Crystal & Symmetry & System & Theory & Volume [Å³ per atom] & lab value \\
\hline
AgAuInAlS₂Se₂ & C2 & - & HSE06 & 24.5 & - \\
B₅N₃PAs & Imm2 & at 6 GPa & PET-OMat-S (machine-learned potential) & 8.2 & - \\
BaFe₂C₂ & I4/mmm & -1.5% biaxial strain in the (001) plane & SOGGA & 13.1 & - \\
normal spinel MgIn₂O₄ & - & - & PET-MAD-S 1.6 (machine-learned potential) & 12.7 & - \\
Ti₃Cu & Pm-3n & - & EAM (force field) & 16.5 & Ti3Cu (P4/mmm): volume 15.53 Å³/atom (diffraction) \\
NiSi & Pmmn & - & r2SCAN & 11.2 & NiSi (Pnma): volume 12.10 Å³/atom (diffraction) \\
Bi₂Te₃ & R-3c & - & r2SCAN & 38.5 & Bi2Te3 (R-3m): volume 33.95 Å³/atom (diffraction) \\
Z-phase TaCrN & P4/nmm & -0.5% biaxial strain in the (100) plane & MACE-MPA-0 (machine-learned potential) & 11.1 & - \\
TiRu₂Ni & P4/mmm & - & HSE06 & 12.9 & - \\
YNbO₄ & P2/c & +1.2% uniaxial strain along [100] & PBEsol & 12.1 & unstrained YNbO4 (C2/c): volume 12.22 Å³/atom (diffraction) \\
ZrTiSe₂Te₂ & P3m1 & - & optB88-vdW & 27.2 & - \\
GeSi2N4 & Fd-3m & - & GFN1-xTB (tight binding) & 9.5 & - \\
Na₃SeO₄H & P-43m & - & r2SCAN & 14.2 & - \\
AuAl₂S₃I & Cm & - & PET-MAD-S 1.6 (machine-learned potential) & 24.2 & - \\
MgLa₂Hg₃ & P4/mmm & - & r2SCAN+D3(BJ) & 25.4 & - \\
ZrPtIn & P6₃/mmc & - & r2SCAN & 19.4 & - \\
Li₂RbPSeS₃ & Cm & - & r2SCAN & 23.4 & - \\
GdSnN & P4/nmm & at 2 GPa & PBEsol & 20.4 & - \\
AlSeI & C2/m & - & HSE06+D3 & 34.1 & - \\
K3HCl2 & P-3m1 & -1.5% uniaxial strain along [11-20] & LDA & 25.4 & - \\
Ag₈SF₆ & R-3 & - & SG4 & 15.6 & - \\
RbLi₂As & R-3m & - & PBEsol+D3(BJ) & 23.3 & - \\
LuAuO2 & P63/mmc & - & HSE06 & 15.8 & - \\
Sr₂CN₂F₂ & P-3m1 & -1% uniaxial strain along [1-100] & r2SCAN & 16.7 & - \\